Computed values

Task: estimate the PET-OMat-S (machine-learned potential) result for ZrCoZn5 (space group P4/mmm).
Answer: enthalpy of formation -0.15 eV/atom

Task: estimate the hybrid DFT (HSE06) result for LaKF4 (space group P4/mmm).
Answer: enthalpy of formation -3.90 eV/atom

Q: What does r²SCAN+rVV10 give for V2MoTiN4 (space group P-6m2)?
A: The enthalpy of formation is -1.21 eV/atom.

Task: estimate the hybrid DFT (HSE06) result for Zr4InCdC2 (space group P-6m2) (remark: doubtful: it includes the strain energy of another functional's geometry).
Answer: enthalpy of formation -0.76 eV/atom

Task: estimate the AM05 result for Ga3AlN3P (space group Imm2) (Cm order with 42% unlike pairs) (remark: doubtful: it includes the strain energy of another functional's geometry).
Answer: enthalpy of formation -0.53 eV/atom

Task: estimate the MACE-MPA-0 (machine-learned potential) result for Cr2Ir (space group Cmcm).
Answer: enthalpy of formation -0.03 eV/atom

Q: What does hybrid DFT (HSE06) give for TiNi6As (space group P4/mmm) (remark: doubtful: it includes the strain energy of another functional's geometry)?
A: The enthalpy of formation is -0.29 eV/atom.

Task: estimate the BEEF-vdW result for BaCa2Sn4 (space group Immm).
Answer: enthalpy of formation -0.57 eV/atom

Task: estimate the DFT-PBEsol result for BaYNaTe3 (space group Cmcm).
Answer: enthalpy of formation -1.36 eV/atom

Task: estimate the hybrid DFT (HSE06) result for Na2AgAuSe2 (space group P-6m2).
Answer: enthalpy of formation -0.65 eV/atom

Q: What does PET-MAD-S 1.6 (machine-learned potential) give for AuSn (space group Pm-3m)?
A: The enthalpy of formation is 0.06 eV/atom.
Experimentally, AuSn (P63/mmc) has a formation enthalpy of -30.5 kJ/mol (at 273 K, by metal solution calorimetry).

Q: What does DFT (r2SCAN) give for FeV2Si2 (space group P4/mbm)?
A: The enthalpy of formation is -0.39 eV/atom.

Task: estimate the hybrid DFT (HSE06) result for CaGaNO (space group Pca21).
Answer: enthalpy of formation -1.65 eV/atom

Task: estimate the hybrid DFT (HSE06) result for Ta4VMn5 (space group P4/mmm) (remark: doubtful: it includes the strain energy of another functional's geometry).
Answer: enthalpy of formation 0.40 eV/atom

Task: estimate the DFT (r2SCAN) result for Mn2Ni2Al7 (space group C2/m) (remark: doubtful: the cells may be in different spin or electronic states, so their differences needn't come from the stated change).
Answer: enthalpy of formation -0.32 eV/atom

Q: What does SCAN give for SnGe3Si6 (space group Imm2) (remark: doubtful: it includes the strain energy of another functional's geometry)?
A: The enthalpy of formation is 0.07 eV/atom.

Q: What does DFT (r2SCAN) give for NpP (space group Pm-3m)?
A: The enthalpy of formation is -1.08 eV/atom.

Q: What does DFT (r2SCAN) give for Lu2Pt2O7 (space group Fd-3m)?
A: The enthalpy of formation is -2.25 eV/atom.

Task: estimate the optB88-vdW result for In8P7Sb (space group P-4m2) (remark: doubtful: it includes the strain energy of another functional's geometry).
Answer: enthalpy of formation -0.18 eV/atom

Task: estimate the MACE-MPA-0 (machine-learned potential) result for C14H14Cl2N2OHg (space group P-1) (remark: doubtful: it includes the strain energy of another functional's geometry).
Answer: enthalpy of formation -0.25 eV/atom

Q: What does r²SCAN-L give for HfCuSi (space group P63/mmc)?
A: The enthalpy of formation is -0.50 eV/atom.

Q: What does DFT (r2SCAN) give for PtPd2Al (space group P4/mmm)?
A: The enthalpy of formation is -0.65 eV/atom.

Q: What does PET-OMat-S (machine-learned potential) give for NaCuPS4 (space group I-4)?
A: The enthalpy of formation is -0.43 eV/atom.

Task: estimate the AM05 result for ScInSi2 (space group P-3m1) (remark: doubtful: it includes the strain energy of another functional's geometry).
Answer: enthalpy of formation -0.22 eV/atom

Q: What does DFT-PBEsol give for RhCoAl2 (space group Fm-3m)?
A: The enthalpy of formation is -0.83 eV/atom.

Q: What does DFT (r2SCAN) give for Os2BC3 (space group Fmm2)?
A: The enthalpy of formation is 0.51 eV/atom.

Task: estimate the DFT-PBEsol result for Mn2PdNi6 (space group C2/m).
Answer: enthalpy of formation -0.02 eV/atom

Q: What does SOGGA give for NiPtAgCuGa4 (space group Pmm2)?
A: The enthalpy of formation is -0.22 eV/atom.

Task: estimate the DFT (LDA) result for Ta2WSiC4 (space group P3m1) (remark: doubtful: it includes the strain energy of another functional's geometry).
Answer: enthalpy of formation 0.20 eV/atom

Task: estimate the r²SCAN+rVV10 result for C2H3HgClN (space group P21/m).
Answer: enthalpy of formation 0.01 eV/atom

Task: estimate the DFT-PBEsol result for WMo2Co (space group R-3m).
Answer: enthalpy of formation 0.37 eV/atom

Task: estimate the optPBE-vdW result for TaRe3S4Te4 (space group Pm) (remark: doubtful: it includes the strain energy of another functional's geometry).
Answer: enthalpy of formation -0.32 eV/atom